Calculated properties

Q: What does DFT (LDA) give for MgHgSe2 in Pmn21 (remark: without LO-TO splitting)?
A: The highest optical phonon frequency at Γ is 263 1/cm.

Q: What does HSE06+D3(BJ) give for TiHfS4 in P-6m2 (remark: without LO-TO splitting)?
A: The highest optical phonon frequency at Γ is 401 1/cm.

As measured, WSe2 (P63/mmc) has a highest zone-centre phonon of 310 cm⁻¹ (resonant Raman scattering).
Q: What does GFN1-xTB (tight binding) give for 2H-tungsten(IV) selenide in P63/mmc (remark: without LO-TO splitting)?
A: The highest optical phonon frequency at Γ is 311 1/cm.

Q: What does r²SCAN+D3(BJ) give for F in Fmmm (remark: without LO-TO splitting)?
A: The highest optical phonon frequency at Γ is 1035 1/cm.

Q: What does DFT-PBEsol give for Pd5Sn in C2/m (remark: without LO-TO splitting)?
A: The highest optical phonon frequency at Γ is 220 1/cm.

Task: estimate the DFT-r2SCAN result for Ti2Pt2Ni2InAl in P-4m2 (at 3 gigapascals) (remark: without LO-TO splitting).
Answer: highest optical phonon frequency at Γ 336 1/cm

Q: What does PET-MAD-S 1.6 (machine-learned potential) give for CaLaIr in P3m1 (remark: without LO-TO splitting)?
A: The highest optical phonon frequency at Γ is 182 1/cm.

Task: estimate the MACE-MPA-0 (machine-learned potential) result for Ga2AlBSb4 in P3m1 (-2% (0001) biaxial strain) (remark: without LO-TO splitting).
Answer: highest optical phonon frequency at Γ 451 1/cm

Task: estimate the SevenNet-l3i5 (machine-learned potential) result for Pt2NiAl3 in R3m (remark: without LO-TO splitting).
Answer: highest optical phonon frequency at Γ 294 1/cm

Q: What does PET-OMAD-S (machine-learned potential) give for C54 titanium digermanide (under uniaxial strain of -1% in the [001] direction) (remark: without LO-TO splitting)?
A: The highest optical phonon frequency at Γ is 323 1/cm.

Q: What does SevenNet-0+D3(BJ) (machine-learned potential) give for InGaS2Se in Cmc21 (-2.25% uniaxial strain along [010]) (remark: without LO-TO splitting)?
A: The highest optical phonon frequency at Γ is 344 1/cm.

Q: What does DFT-HSE06 give for CoNiAl2 in P4/mmm (remark: without LO-TO splitting)?
A: The highest optical phonon frequency at Γ is 361 1/cm.

Q: What does DFT-HSE06 give for YAg3Ge in P4mm (remark: without LO-TO splitting)?
A: The highest optical phonon frequency at Γ is 219 1/cm.

Q: What does DFT-PBEsol give for FePd7 in Fm-3m (remark: without LO-TO splitting)?
A: The highest optical phonon frequency at Γ is 247 1/cm.

Task: estimate the DFT-PBEsol result for Ca2HgF6 in Immm (+2.4% (001) biaxial strain) (remark: without LO-TO splitting).
Answer: highest optical phonon frequency at Γ 356 1/cm

Q: What does DFT-PBEsol give for MgHg2ZnTe4 in P3m1 (remark: without LO-TO splitting)?
A: The highest optical phonon frequency at Γ is 260 1/cm.

Q: What does MACE-MPA-0 (machine-learned potential) give for In3AuSb4 in I-42m (keeping the In3GaSb4 lattice) (remark: without LO-TO splitting)?
A: The highest optical phonon frequency at Γ is 155 1/cm.

Q: What does PET-OMat-S (machine-learned potential) give for Pb5SiC2 in R3m (remark: without LO-TO splitting)?
A: The highest optical phonon frequency at Γ is 466 1/cm.

Task: estimate the DFT-HSE06 result for Fe3InSn2 in P6/mmm (remark: not the ground state; doubtful; without LO-TO splitting).
Answer: highest optical phonon frequency at Γ 263 1/cm

As measured, unstrained MoTe2 (P63/mmc) has a highest zone-centre phonon of 290 cm⁻¹ (micro-Raman).
Task: estimate the rVV10 result for α-molybdenum(IV) telluride ([1-100] axis strained by -1.5%, remaining dimensions unchanged) (remark: without LO-TO splitting).
Answer: highest optical phonon frequency at Γ 275 1/cm

Q: What does DFT-HSE06 give for YTaN2 in P63/mmc (remark: without LO-TO splitting)?
A: The highest optical phonon frequency at Γ is 692 1/cm.

Task: estimate the PET-OMAD-S (machine-learned potential) result for ZnInAsS in R3m (remark: without LO-TO splitting).
Answer: highest optical phonon frequency at Γ 274 1/cm

Q: What does Stillinger-Weber (force field) give for Hg4ZnSe4Te in Imm2 (remark: without LO-TO splitting)?
A: The highest optical phonon frequency at Γ is 298 1/cm.

Task: estimate the DFT-PBEsol result for ferroelectric LiTaO3 in R3c (+1.5% uniaxial strain along [0001]) (remark: without LO-TO splitting).
Answer: highest optical phonon frequency at Γ 897 1/cm